DFT results

orthorhombic HfZrTiIr (#44) | DFT (r2SCAN) | Ir-site Vzz 20.5 ×10²¹ V/m² | Ir-site field-gradient asymmetry parameter 0.07 | Ir quadrupolar coupling constant CQ (absolute value) 405 MHz | highest zero-field quadrupole resonance frequency of the Ir nuclei 203 MHz
CsAuBr2Cl6 (P1) | r2SCAN+rVV10 | Au quadrupolar coupling constant CQ (absolute value) 29.5 MHz | highest zero-field quadrupole resonance frequency of the Au nuclei 15.8 MHz
monoclinic FeIrAs4 (#10) | DFT (r2SCAN) | Ir-site Vzz 32.4 ×10²¹ V/m² | Ir-site field-gradient asymmetry parameter 0.58 | Ir quadrupolar coupling constant CQ (absolute value) 640 MHz | highest zero-field quadrupole resonance frequency of the Ir nuclei 338 MHz
hcp thulium (#194) | PBE0 | cell volume per atom 31.2 A^3/atom; vs observed: volume 30.10 Å³/atom (diffraction)